First-principles data

HSE06 run on ordered InP₀.₂₅As₀.₇₅ (R3̄m), (101̄0)-oriented surface, 3.4 Å film finished: theoretical VBM–CBM gap = 0.0 eV
HISS run on Zr₃Nb₂MoN₆ (P6̄m2) finished: DOS within ~0.4 eV of EF = 0.339 states/eV per atom
PBEsol run on Nb₅B₂P (Fmmm), As-for-P substitution, 1 in 4 finished: energy of substitution = 0.9 eV
r2SCAN run on VAl₂Fe (Fmmm) (remark: doubtful: the cell and its end members may not have kept one structure) finished: VAl₃–VFe₃ mixing energy (I4/mmm endmembers as reference) = 37.64 meV/atom
PBEsol+SOC run on Co₂Pd₂Ni₅ (C2/m), (100)-oriented surface, 5.1 Å film finished: work function φ = 4.5 eV
PBEsol+DMFT run on CrMoAg₆S₈ (Amm2) finished: largest persistent d-electron local moment in the paramagnet = 1.893 Bohr magnetons, largest instantaneous d-shell magnetic moment = 2.481 Bohr magnetons
r2SCAN run on Ta₃Nb₄N₇ (P3m1) finished: a-axis lattice constant = 2.946 Å, c-axis lattice parameter = 20.16 Å
HISS+SOC run on ordered Sn₀.₅Ge₀.₅Te (Fdd2), (100)-oriented surface, 10.8 Å film finished: E_vac − E_VBM = 4.9 eV
MACE-MPA-0 (machine-learned potential) run on Ba₃In₂Sb₄ (C2/m) finished: incompressibility = 25 GPa
HSE06 run on Ru₂Ni₃Al₅ (Cmmm), (100)-oriented surface, 8.1 Å film finished: DOS within ~0.2 eV of EF = 0.369 states/eV per atom
r2SCAN run on SnSe (I4/mmm), (110)-oriented surface, 12.1 Å film finished: EA = 4.1 eV; vs measured: SnSe (orthorhombic (GeS-type, Pnma)): electron affinity 4.03 eV ((100) face, photoemission plus optical absorption)
AM05 run on Fe3SnC (Pm-3m), Pb substituting for Sn, 1 in 8 finished: DOS within ~0.4 eV of EF = 1.143 states/eV per atom, spin polarization near EF = -35.72 %, M_tot per cell = 37.3 Bohr magnetons, highest spin magnetic moment among all atomic sites = 1.665 Bohr magnetons
HSE06 run on ZrMoSi4C6 (Pmm2), neutral Si vacancy (site 2 of 4), 48-atom cell finished: DOS within ~0.4 eV of EF = 0.178 states/eV per atom
HSE06 run on La4RuSn (C2/c), Sr substituting for La (next to 8 La, 2 Ru and 2 Sn), 1 in 16 (remark: doubtful: the cells may differ in a second way, such as a distortion that only some of them made, so their differences needn't come from the stated change) finished: DOS within ~0.4 eV of EF = 0.714 states/eV per atom
r2SCAN run on NbVSi (Pnma), (001)-oriented surface, 7.9 Å film finished: work function φ = 4.2 eV
r2SCAN run on Y4Sb2PBi (P4/mmm) finished: mass density = 6.075 g/cm^3, mean nearest-neighbour distance = 3.061 Å, a-axis lattice constant = 6.121 Å, c-axis lattice parameter = 6.122 Å, avg. distance from Sb to its 6 NNs = 3.061 Å, avg. distance from P to its 6 NNs = 3.061 Å
r2SCAN run on FePt₂Zn (P4/mmm) (remark: without LO-TO splitting) finished: highest Γ-point phonon frequency = 258 cm-1
HSEsol run on Ni₂AuGa (Pmma), (001)-oriented surface, 12.3 Å film finished: work function φ = 4.9 eV
r2SCAN run on Ta₃V₃Rh₂ (R32), (101̄0)-oriented surface, 10.0 Å film finished: mean nearest-neighbour distance = 2.533 Å, film thickness (nucleus to nucleus) = 8.760 Å, smallest interatomic separation = 2.461 Å
PBEsol run on HfZrTi₃N₅ (I4mm), C-for-N substitution (next to 1 Hf, 4 Ti and 1 Zr), 10% C finished: DOS within ~0.4 eV of EF = 0.383 states/eV per atom
HSE06+D3 run on MgS₂C₂O₆F₆ (R3̄), atomically thin sheet, 2 layers finished: mean nearest-neighbour distance = 1.423 Å, height difference Δz between the highest and lowest atoms = 18.10 Å, average layer-to-layer distance = 10.38 Å
PBEsol+DMFT run on MnVB₆ (Cm) finished: largest persistent d-electron local moment in the paramagnet = 0.610 Bohr magnetons, largest instantaneous d-shell magnetic moment = 1.935 Bohr magnetons, quasiparticle mass renormalization = 1.662
LDA run on SrRu2O6 (P-31m), C substituting for O, 5.56% C (remark: doubtful) finished: M_tot per cell = 0.111 Bohr magnetons, highest spin magnetic moment among all atomic sites = 0.054 Bohr magnetons
HSE06 run on CaCu₂In (Pmma), (001)-oriented surface, 7.2 Å film finished: theoretical VBM–CBM gap = 0.0 eV